Computed values

C8H26Al2N4 [P-1] / r²SCAN+rVV10 / volume per atom: 8.1 Å³/atom
Zn6SSe2Te3 [Pmm2] / GGA-PBEsol / volume per atom: 24.5 Å³/atom
SnNb2O6 [C2/c], +4.5% biaxial strain in the (001) plane / GGA-PBEsol / volume per atom: 13.6 Å³/atom; vs experiment: unstrained SnNb2O6 (C2/c): volume 12.87 Å³/atom (diffraction)
CaRh3Si2 [P6/mmm] / r²SCAN / volume per atom: 16.1 Å³/atom
YRhH6 [R-3m] / WC / volume per atom: 7.9 Å³/atom
hcp Ni / PET-OMat-S (machine-learned potential) / volume per atom: 10.8 Å³/atom; vs experiment: Ni (Fm-3m): volume 10.94 Å³/atom (diffraction)
PbSnSe2 [Amm2], +1% uniaxial strain along [010] / rev-vdW-DF2 / volume per atom: 27.9 Å³/atom
A15 Ti3Ir [Pm-3n] / SevenNet-0 (machine-learned potential) / volume per atom: 15.8 Å³/atom; vs experiment: volume 15.71 Å³/atom (diffraction)
L12 U3Si / r²SCAN / volume per atom: 19.1 Å³/atom; vs experiment: volume 20.52 Å³/atom (diffraction)
Sr2AgPd3Al4 [P-4m2] / r²SCAN / volume per atom: 20.5 Å³/atom
LiZr3O6 [Cm] / GGA-PBEsol / volume per atom: 12.4 Å³/atom
Hf2HgC [Cmcm] / PET-OMAD-S (machine-learned potential) / volume per atom: 16.5 Å³/atom